Q: What does hybrid DFT (HSE06) give for LaNaSSe2Sr (space group Cmcm, no. 63)?
A: The computed smallest direct gap is 2.903 eV.

Q: What does optB88-vdW give for rhombohedral Al4C3 (space group R-3m) (-4.5% uniaxial strain along [1-100])?
A: The volume is 11.3 Å³ per atom.
Experimentally, unstrained Al4C3 (R-3m) has a volume of 11.42 Å³/atom (diffraction).